compound & space group & case & theory & remark & result & lab value \\
\hline
brownmillerite Sr2In2O5 & Ima2, No. 46 & +1% axial strain in the [001] direction & HSE06 & - & calculated band gap E_g 2.34 eV & - \\
orthorhombic ordered Hg0.6Zn0.4S & Imm2, No. 44 & - & B3LYP & - & calculated band gap E_g 1.49 eV & - \\
rhombohedral O9 Sr3 Y4 & R3, No. 146 & - & TASK & - & effective mass of electrons 0.59 m_0 & - \\
tetragonal Au1 Ba1 Ge3 & I4mm, No. 107 & - & PBEsol & - & θ_D from the mean sound velocity 247.8 K & - \\
tetragonal Al2 Pb1 S4 & I422, No. 97 & - & GW (G0W0 from HSE06) & - & calculated min. direct gap 3.380 eV & - \\
ScZn2SbSO5 & P1 & - & r²SCAN & without LO-TO splitting & ω_max(Γ) 666 cm⁻¹ & - \\
cubic strontium chloride & - & under biaxial strain of +1.2% in the (111) plane & r²SCAN & - & calculated band gap E_g 5.90 eV & unstrained SrCl2 (Fm-3m): band gap = 7.5 eV (Cl K and L2) \\
tetragonal F2 Rb1 & I4/mmm, No. 139 & - & PBEsol & - & atomic volume 18.5 Å³/atom & - \\
tetragonal Ni1 Si1 Zn2 & I-4m2, No. 119 & lattice parameters set to NiCu2Si values & PET-OMat-S (machine-learned potential) & - & softest optical mode frequency at q = 0 (negative if unstable) 181.7 cm⁻¹ & - \\
orthorhombic Al1 Cu1 Ru1 & Fmmm, No. 69 & - & PBEsol & without LO-TO splitting & ω_max(Γ) 387 cm⁻¹ & - \\
cubic cesium hexabromotungstate(IV) (Cs2WBr6) & Fm-3m, No. 225 & - & r²SCAN & doubtful: a missing or small moment may come from starting with too little spin, or none & atomic volume 34.7 Å³/atom & volume = 34.34 Å³/atom (diffraction) \\
monoclinic lanthanum diselenide (LaSe2) & C2/m, No. 12 & - & PET-OMAD-S (machine-learned potential) & - & atomic volume 28.9 Å³/atom & - \\
tetragonal Cr1 W1 Zr4 & P4/mmm, No. 123 & lattice parameters set to Ta4WCr values & HSE06 & doubtful & total magnetic moment per atom 0.33 μB per atom & - \\
BaZrF6 & Cmme & +3% biaxial strain in the (001) plane & mBEEF & - & calculated band gap E_g 6.96 eV & - \\
Ba3SrTa2Se9 & P-3m1 & - & MACE-MPA-0 (machine-learned potential) & - & softest optical mode frequency at q = 0 (negative if unstable) -53.25 cm⁻¹ & - \\
cubic In4 La1 Y1 & F-43m, No. 216 & - & WC & - & formation energy -0.49 eV/atom & - \\